## GaAl3SeTe5 (space group Pm)
MN12-SX results
theoretical direct band gap: 1.226 eV

## Ag2BaGa2 (space group No. 139)
DFT-r2SCAN results
volume: 23.4 Å3/atom

## α-O5V2
r2SCAN+D3(BJ) results
minimum optical phonon frequency ω_min at the Γ point (imaginary modes negative): 64.71 cm-1
orientationally averaged electronic relative permittivity ε_r,∞: 5.168
long-wavelength index of refraction (isotropic average): 2.273
observed: electronic permittivity = 4, refractive index = 2.42

## BSeTa (space group No. 166)
r2SCAN+D3(BJ) results
length of lattice vector a: 3.238 Å
c: 29.52 Å
density: 10.06 g/cm³
average nearest-neighbor distance ⟨d_NN⟩: 2.288 Å

## Mg3O7Zn4 (space group No. 160), +3% isotropic strain within the (0001) plane
DFT-PBEsol results
remark: doubtful
total (electronic + ionic) dielectric constant: 8.9

## GaIr2Zn (space group No. 225)
DFT-HSE06 results
density of states within about 0.2 eV of the Fermi energy: 0.182 states/eV per atom
mean magnitude of the group velocity on the Fermi surface: 12.69 10⁵ m/s

## Ti2Sn (space group P63/mmc)
DFT-PBEsol results
volume: 17.7 Å3/atom
observed: volume = 17.81 Å³/atom (diffraction)

## Ag2LaSb2Sr (space group No. 164)
OFR2 results
volume: 27.0 Å3/atom

## Al3Co2Rh (space group No. 123)
DFT-r2SCAN results
remark: without LO-TO splitting
highest-frequency Γ mode without LO–TO splitting: 405 cm-1

## AlAuS2 (space group No. 166), +1% isotropic strain within the (0001) plane
DFT-PBEsol results
volume: 19.4 Å3/atom

## 1T-HfS2, uniaxially strained by +0.75% along [11-20]
r2SCAN+D3(BJ) results
E_strain: 0.519 meV atom⁻¹
uniaxial stress σ (positive in tension): 1.083 GPa

## B2 MnPd (space group Pm-3m), -1% biaxial strain in the (110) plane
DFT-PBEsol results
remark: not the ground state; without LO-TO splitting
highest-frequency Γ mode without LO–TO splitting: 224 cm-1

## Ga3PdSr2 (space group No. 25)
PET-OMAD-S (machine-learned potential) results
volume: 24.5 Å3/atom

## SrMg2InGe (space group I4mm)
DFT-HSE06 results
theoretical band gap: 0.00 eV

## GaN (space group No. 136)
DFT-HSE06 results
remark: doubtful: it includes the strain energy of another functional's geometry
E_form: -0.55 eV per atom
observed: GaN (P63mc): formation enthalpy = -160 kJ/mol (298 K, thermochemical tables)

## AlMoTaTi (space group No. 35)
optB88-vdW results
density of states within about 0.4 eV of the Fermi energy: 0.565 states/eV per atom